Formation energy: calculated and measured

### 1T-VCl2
| source | value | notes |
|---|---|---|
| r²SCAN+rVV10 | -1.771 eV/atom | calculated |
| HSE06+D3 | -1.864 eV/atom | calculated |
| experiment | -110 kcal/mol, or -1.59 eV/atom | formation enthalpy, CdI2 type, 298 K |
| experiment | -452 kJ/mol, or -1.56 eV/atom | formation enthalpy, 298 K |

### Ti7O13 (P-1)
| source | value | notes |
|---|---|---|
| r²SCAN+U | -3.266 eV/atom | calculated |
| DFT-r2SCAN | -3.291 eV/atom | calculated |
| experiment | -6178 kJ/mol, or -3.2016 eV/atom | formation enthalpy, 298 K |

### Ca3Bi2 (P-3m1)
| source | value | notes |
|---|---|---|
| r²SCAN+rVV10 | -1.029 eV/atom | calculated |
| DFT-PBEsol | -0.874 eV/atom | calculated |
| r²SCANh | -1.074 eV/atom | calculated |
| PET-OMAD-S (machine-learned potential) | -0.88 eV/atom | calculated |
| PBEsol+D3(BJ) | -0.904 eV/atom | calculated |
| SevenNet-0 (machine-learned potential) | -0.875 eV/atom | calculated |
| DFT-r2SCAN | -1.036 eV/atom | calculated |
| experiment | -448 kJ/mol, or -0.928 eV/atom | formation enthalpy, La2O3 type (D5_2), 298 K |

### ReCl5 (P21/c)
| source | value | notes |
|---|---|---|
| r²SCAN+rVV10 | -0.857 eV/atom | calculated |
| experiment | -89 kcal/mol, or -0.643 eV/atom | formation enthalpy, single crystal, 298 K |
| experiment | -360 kJ/mol, or -0.622 eV/atom | formation enthalpy, single crystal, 298 K |

### K2Si2O5 (Cc)
| source | value | notes |
|---|---|---|
| DFT-PBE | -2.509 eV/atom | calculated |
| rev-vdW-DF2 | -2.632 eV/atom | calculated |
| PBE0 | -2.618 eV/atom | calculated |
| rVV10 | -2.635 eV/atom | calculated |
| DFT-HSE06 | -2.611 eV/atom | calculated |
| DFT-r2SCAN | -2.735 eV/atom | calculated |
| MACE-MPA-0 (a learned potential that was trained on PBE), at its own relaxed structure and not DFT's | -2.473 eV/atom | calculated |
| LAK | -2.743 eV/atom | calculated |
| experiment | -2508.7 kJ/mol, or -2.889 eV/atom | formation enthalpy, monoclinic, 298 K |

### V6Si5 (Ibam)
| source | value | notes |
|---|---|---|
| DFT-r2SCAN | -0.573 eV/atom | calculated |
| DFT-PBEsol | -0.611 eV/atom | calculated |
| experiment | -557 kJ/mol, or -0.525 eV per atom | formation enthalpy, give or take 0.021 |
| experiment | -542 kJ/mol, or -0.511 eV/atom | formation enthalpy, 298 K, Knudsen effusion mass spectrometry |

### SnI2 (C2/m)
| source | value | notes |
|---|---|---|
| optB86b-vdW | -0.493 eV/atom | calculated |
| r²SCAN+rVV10 | -0.519 eV/atom | calculated |
| experiment | -34.4 kcal/mol, or -0.497 eV/atom | formation enthalpy, 298 K |
| experiment | -143.9 kJ/mol, or -0.4971 eV/atom | formation enthalpy, 298.15 K |

### P-AuBr
| source | value | notes |
|---|---|---|
| HSEsol | -0.143 eV/atom | calculated |
| r²SCAN+D4 | -0.129 eV/atom | calculated |
| vdW-DF-cx | -0.027 eV/atom | calculated |
| DFT-r2SCAN | -0.167 eV/atom | calculated |
| rev-vdW-DF2 | -0.065 eV/atom | calculated |
| HSE06+D3 | -0.035 eV/atom | calculated |
| r²SCAN+rVV10 | -0.106 eV/atom | calculated |
| PBE+D3(BJ) | -0.179 eV/atom | calculated |
| experiment | -14 kJ/mol, or -0.07255 eV/atom | formation enthalpy, powder, 298.15 K, evaluated thermochemical table |

### orthorhombic HgO
| source | value | notes |
|---|---|---|
| DFT-PBEsol | -0.362 eV/atom | calculated |
| rVV10 | -0.411 eV/atom | calculated |
| DFT (LDA) | -0.701 eV/atom | calculated |
| r²SCANh | -0.377 eV/atom | calculated |
| rev-vdW-DF2 | -0.387 eV/atom | calculated |
| PBE+D4 | -0.327 eV/atom | calculated |
| PBE+D3(BJ) | -0.333 eV/atom | calculated |
| DFT-r2SCAN | -0.403 eV/atom | calculated |
| experiment | -90.7 kJ/mol, or -0.47 eV/atom | formation enthalpy, red, orthorhombic, 298 K |

### Ni2SiO4 spinel
| source | value | notes |
|---|---|---|
| DFT-PBE | -1.497 eV/atom | calculated |
| DFT (LDA) | -1.742 eV/atom | calculated |
| PBE0 | -2.111 eV/atom | calculated |
| B3LYP | -2.095 eV/atom | calculated |
| DFT-HSE06 | -2.097 eV/atom | calculated |
| LAK | -2.094 eV/atom | calculated |
| DFT-PBEsol | -1.584 eV/atom | calculated |
| DFT-r2SCAN | -1.958 eV/atom | calculated |
| experiment | -328 kcal/mol, or -2.03 eV/atom | formation enthalpy, spinel, 298 K |
| experiment | -1390 kJ/mol, or -2.058 eV/atom | formation enthalpy, powder, 298.15 K |

### K2S (Fm-3m)
| source | value | notes |
|---|---|---|
| DFT-PBE | -1.077 eV/atom | calculated |
| DFT (LDA) | -1.184 eV/atom | calculated |
| MS2 | -1.172 eV/atom | calculated |
| DFT-PBEsol | -1.086 eV/atom | calculated |
| DFT-r2SCAN | -1.264 eV/atom | calculated |
| optB88-vdW | -1.231 eV/atom | calculated |
| PBE0 | -1.166 eV/atom | calculated |
| PET-OMAD-S (machine-learned potential) | -1.086 eV/atom | calculated |
| experiment | -88 kcal/mol, or -1.27 eV/atom | formation enthalpy, 298 K |
| experiment | -380.7 kJ/mol, or -1.315 eV/atom | formation enthalpy, 298 K |

### PrCd3 (Fm-3m)
| source | value | notes |
|---|---|---|
| DFT-r2SCAN | -0.36 eV/atom | calculated |
| DFT-PBEsol | -0.335 eV/atom | calculated |
| experiment | -155.2 kJ/mol, or -0.4021 eV/atom | formation enthalpy, 298 K, solution calorimetry in liquid Sn |